4H-carborundum
functional: Tersoff (force field)
total energy with respect to the R3m structure: 0.00 meV per atom

boron monophosphide (BP) (space group P-6m2, No. 187)
functional: PBEsol
cell volume per atom: 10 Å³ per atom
measured: BP (F-43m): volume = 11.68 Å³/atom (diffraction)

Co2MoVSi2 (space group Pmn21, No. 31), +1.5% (001) biaxial strain
functional: PBEsol
electronic density of states near the Fermi level (within about 0.4 eV): 0.760 states/eV per atom
average in-plane stress (σxx + σyy)/2 (tensile > 0): 6.161 GPa

Zn3HgCd2Te6 (space group P3m1, No. 156), 30% unlike-species pairs, P3m1 ordering
functional: MACE-MPA-0 (machine-learned potential)
cell volume per atom: 33 Å³ per atom

wurtzite aluminium antimonide (space group P63mc, No. 186), -0.75% [0001] uniaxial strain
functional: GW (G0W0 from PBE)
calculated Eg: 1.5 eV
measured: unstrained AlSb (zincblende, F-43m): band gap = 1.6 eV (0 K)

chromium(III) tantalate (CrTaO4) (space group I41md, No. 109), +3% (001) biaxial strain
functional: PBE
largest local spin magnetic moment μ_spin: 2.987 Bohr magnetons

Cr4C3N (space group Pm-3m, No. 221)
functional: PBEsol
remark: not the ground state
electronic density of states near the Fermi level (within about 0.2 eV): 0.907 states/eV per atom
spin polarisation in the vicinity of the Fermi level: 42.26 %
Hill shear modulus: 138.2 GPa
isotropic Young's modulus in the Voigt–Reuss–Hill (VRH) scheme: 357.4 GPa
elastic stiffness coefficient c11: 603.8 GPa
elastic stiffness coefficient c12: 128.6 GPa

germanium(II) fluoride (GeF2) (space group P212121, No. 19)
functional: PET-MAD-S 1.6 (machine-learned potential)
enthalpy of formation: -2.2 eV per atom
measured: formation enthalpy = -157.35 kcal/mol (298 K)

CsLuS2O8 (space group C2/m), +1.5% biaxial strain in the (100) plane, other dimensions held
functional: PBE+D3(BJ)
E(ε) − E(0): 1.735 meV per atom
average in-plane stress (σxx + σyy)/2 (tensile > 0): 0.903 GPa

HSnPO3, sheet
functional: HSEsol
IP: 6.8 eV

VTiO4 (space group Cmmm, No. 65), lattice parameters set to TiNbO4 values
functional: PBE
electronic density of states near the Fermi level (within about 0.2 eV): 0.519 states/eV per atom
spin polarisation in the vicinity of the Fermi level: 99.98 %
largest local spin magnetic moment μ_spin: 0.833 Bohr magnetons

NaReS4 (space group I41/amd)
functional: PBE
cell volume per atom: 29 Å³ per atom

RuNiAl3 (space group I4mm)
functional: PBE
electronic density of states near the Fermi level (within about 0.2 eV): 0.320 states/eV per atom

Ruddlesden-Popper distrontium stannate (space group I4/mmm, No. 139), -1.5% (001) biaxial strain
functional: rigid-ion Morse (force field)
cell volume per atom: 15 Å³ per atom

CrSb2F12 (space group P-1, No. 2)
functional: rev-vdW-DF2
net magnetization: 0.3 Bohr magnetons per atom

anatase TiO2 (space group I41/amd), +2.4% uniaxial strain along [001]
functional: TPSS
calculated Eg: 2.3 eV
measured: unstrained TiO2 (anatase, I41/amd): band gap = 3.2 eV (bulk value)

Co6ZrGe6 (space group P6/mmm, No. 191), +0.8% (11-20) biaxial strain
functional: WC
electronic density of states near the Fermi level (within about 0.4 eV): 0.789 states/eV per atom
E(ε) − E(0): 2.106 meV per atom
average in-plane stress (σxx + σyy)/2 (tensile > 0): 3.126 GPa

ordered PbS0.25Se0.5Te0.25 (space group Cm, No. 8), +1.5% (100) biaxial strain
functional: PBEsol
E(ε) − E(0): 2.688 meV per atom
average in-plane stress (σxx + σyy)/2 (tensile > 0): 1.002 GPa

GaScS2Se (space group P2/m, No. 10)
functional: PET-OMat-S (machine-learned potential)
remark: without LO-TO splitting
highest phonon wavenumber at q = 0 (without LO–TO splitting): 355 cm-1

scheelite-type CaMoO4 (space group I41/a), -0.5% biaxial strain in the (001) plane
functional: PBEsol
cell volume per atom: 13 Å³ per atom
measured: unstrained CaMoO4 (I41/a): volume = 12.99 Å³/atom (298 K, diffraction)

hexagonal lanthanum(III) oxide, +0.75% (10-10) biaxial strain
functional: PBEsol
remark: doubtful
electron effective mass: 1.30 m0

ordered TiPtGe0.5Si0.5 (space group Pmn21, No. 31)
functional: MACE-MPA-0 (machine-learned potential)
B0: 192 GPa

Al3Ag (space group Cmmm, No. 65)
functional: PBE
theoretical density: 4.656 g/cm3
mean nearest-neighbor separation: 2.859 Å
length of lattice vector a: 5.719 Å
cell length b: 8.158 Å
c-axis lattice parameter: 2.887 Å
mean bond length between the Ag site and its 12 nearest neighbours: 2.877 Å

L12 Co3Ta
functional: PBE
electronic density of states near the Fermi level (within about 0.2 eV): 0.994 states/eV per atom
avg. Fermi velocity vF: 2.446 10⁵ m/s